Ga₂GeSiO₇ [Cm]
functional: PW91
computed E_g^dir: 3.187 eV

ordered Mo₀.₅W₀.₅S₂, 2D form, +1.5% in-plane biaxial strain
functional: DFT-PBE
computed E_g^dir: 1.670 eV

ordered Cd₀.₅Hg₀.₅Se [Cm]
functional: r2SCANh
computed E_g^dir: 0.578 eV

HfSnGeSi3N8 [Pm]
functional: HSE06@PBE
computed E_g^dir: 3.261 eV

Cs₃AuSe [P6₃/mmc], in the unit cell of Cs₃AuS
functional: DFT-PBE
computed E_g^dir: 1.618 eV

InVO₄ [I4₁/a]
functional: PBE+U
computed E_g^dir: 2.010 eV

Pb2AlNbO6 [P4/mmm]
functional: DFT-PBEsol
computed E_g^dir: 0.913 eV

zinc-blende ZnS [F4̄3m], under uniaxial strain of +1% in the [110] direction, other dimensions fixed
functional: GW (G₀W₀@PBE)
computed E_g^dir: 3.056 eV
measured: unstrained ZnS (cubic, F-43m): band gap 3.68 eV (298 K)

wurtzite AlSb
functional: r2SCAN+D3(BJ)
computed E_g^dir: 1.401 eV
measured: AlSb (F-43m): smallest direct gap 2.3 eV (300 K)

ordered Sn₀.₅Si₀.₅O₂ [P6₃mc]
functional: rSCAN
computed E_g^dir: 3.648 eV

LiScBi₂O₇ [C2]
functional: GW (G₀W₀@PBEsol)
computed E_g^dir: 1.570 eV

Ru₂Ge₃ [P4̄c2]
functional: DFT (LDA)
computed E_g^dir: 0.344 eV
measured: band gap 0.34 eV (tetragonal high-temperature phase, high-temperature phase, gap derived from resistivity, resistivity vs temperature)

ordered Ti₀.₅Hf₀.₅O₂ [Pmma]
functional: HSEsol
computed E_g^dir: 5.327 eV

AgZnF₃ [Cmcm], 16 GPa
functional: DFT-PBE
computed E_g^dir: 1.465 eV

ZrTiO4 [P-4m2]
functional: r2SCANh
computed E_g^dir: 3.628 eV
measured: ZrTiO4 (alloy, Pbcn): band gap 3.65 eV (diffuse reflectance at room temperature)

InAl₂As₃ [P3m1]
functional: GW (G₀W₀@PBE)
computed E_g^dir: 1.568 eV

MgZnO2 [R-3m], -1.5% uniaxial strain along [0001]
functional: DFT-r2SCAN
computed E_g^dir: 3.816 eV
measured: MgZnO2 (alloy, P63mc): band gap 4.5 eV (film)

GaInBN₃ [P3m1]
functional: PBE0
computed E_g^dir: 2.531 eV

Sr2SeSO2 [Cc], +3% biaxial strain in the (001) plane, other dimensions held
functional: DFT-PBEsol
computed E_g^dir: 1.231 eV

AlTaO₄ [Pbcn], under uniaxial strain of +2% in the [010] direction, other dimensions fixed
functional: HSE06@PBE
computed E_g^dir: 5.202 eV

ordered Sn₀.₇₅Ge₀.₂₅O₂ [Cmmm], ε_[001] = -2%, uniaxial
functional: HSE06@PBE
computed E_g^dir: 2.493 eV

CdSnO₂ [P4mm]
functional: vdW-DF
computed E_g^dir: 1.633 eV

In₂O₃ [P3̄m1]
functional: DFT-HSE06
computed E_g^dir: 2.211 eV
measured: In2O3 (Ia-3): band gap 2.93 eV (single crystal, photoelectron spectroscopy)

Mg2Zn2Si4P3N5 [P1], +1% uniaxial strain along [100]
functional: DFT-r2SCAN
computed E_g^dir: 2.294 eV

Mg₂SnSiO₆ [Cc]
functional: HSE06@PBE
computed E_g^dir: 4.001 eV

InGaAlN₃ [P3m1]
functional: BLYP
computed E_g^dir: 0.733 eV

Al₂NCl [Pmn2₁]
functional: HSE06@PBE
computed E_g^dir: 1.485 eV

rhombohedral KNbO₃, ε_[112̄0] = +0.5%, uniaxial
functional: GW (G₀W₀@PBE)
computed E_g^dir: 4.707 eV

diamond (C), ε_[001] = +1.5%, uniaxial
functional: PBEsol0
computed E_g^dir: 7.590 eV
measured: unstrained C (diamond, Fd-3m): smallest direct gap 7.3 eV (Γ25'v to Γ15c)

YNbO4 [Cmmm], at 7.5 GPa
functional: GW (G₀W₀@PBE)
computed E_g^dir: 3.809 eV
measured: YNbO4 (C2/c) at ambient pressure: band gap 4.1 eV (powder, absorption edge and luminescence excitation)

Lu₂Si₃N₄O₃ [P4̄2₁m]
functional: AM05
computed E_g^dir: 3.256 eV

AlGaO3 [R3c], +2.4% biaxial strain in the (0001) plane
functional: DFT (LDA)
computed E_g^dir: 3.762 eV
measured: AlGaO3 (alloy, R-3c): band gap 6.45 eV (film, XPS energy-loss onset)